DFT results

| compound | symmetry | theory | V/N [Å³/atom] | experiment |
|---|---|---|---|---|
| Li3SrAlTe4 | P-43m | r²SCAN | 33.4 | - |
| cubic antiperovskite Ca3AuN | - | r²SCAN | 22.2 | volume = 22.42 Å³/atom (diffraction) |
| KTlSe | P4/nmm | r²SCAN | 33.2 | - |
| TaAs | I41md | r²SCAN | 17.3 | - |
| NaInSe2 | I-42d | r²SCAN | 30.4 | NaInSe2 (R-3m): volume = 23.79 Å³/atom (diffraction) |
| YRh6Si3B | P-6m2 | GGA-PBEsol | 13.6 | - |
| AgGa | R-3m | GGA-PBEsol | 16.6 | AgGa (Pm-3m): volume = 15.94 Å³/atom (diffraction) |
| MoCrP2 | Imm2 | r²SCAN | 13.6 | - |
| Li2BaPt2 | P4/mmm | r²SCAN | 20.6 | - |
| MgAlGe | P4/nmm | r²SCAN | 18.6 | - |
| ZnBe2N2 | R-3m | r²SCAN | 8.9 | - |
| MgRhH | P4/mmm | r2SCAN+rVV10 | 10.9 | - |
| KAuF6 | R-3 | r2SCAN+rVV10 | 13.9 | KAuF6 (R-3m): volume = 14.83 Å³/atom (diffraction) |
| PdAl | P213 | r²SCAN | 14.4 | - |
| Re2H | P-3m1 | r²SCAN | 10.3 | - |
| CsSb2Br5Cl2 | Fmm2 | r2SCAN+rVV10 | 35.2 | - |
| PdPtCu2 | P-6m2 | GGA-PBEsol | 13.3 | - |
| NaSbSe2 | Cc | r2SCAN+rVV10 | 27.2 | - |
| MgPtSn | F-43m | GGA-PBE | 21.4 | - |
| BaAgTeBr | P4/nmm | r2SCAN+rVV10 | 30.2 | - |
| ZrSnO4 | Pmmm | r2SCAN+rVV10 | 12.4 | - |
| Rb4Cl | R-3m | rev-vdW-DF2 | 64.8 | - |
| Sr2GaSn | Amm2 | r²SCAN | 33.0 | - |
| TmTl8 | I4/mmm | r²SCAN | 28.4 | - |
| SrPtO3 | Cmcm | r²SCAN | 12.5 | - |
| KLiWO4 (lithium potassium tungstate) | Cc | r²SCAN | 16.8 | - |
| CsPd5BiS2 | P4/mmm | r²SCAN | 20.9 | - |
| Pt2HgPb3 | P-6m2 | GGA-PBE | 26.2 | - |
| Li5Tl2Pb4 | Immm | r2SCAN+rVV10 | 22.4 | - |
| Mg2Rh3Ge | P63/mmc | r²SCAN | 15.7 | - |
| ordered Ba0.5Ca0.5I2 | P2/c | r2SCAN+rVV10 | 43.4 | - |
| Cs2CuPSe4 | C2 | r2SCAN+rVV10 | 31.5 | - |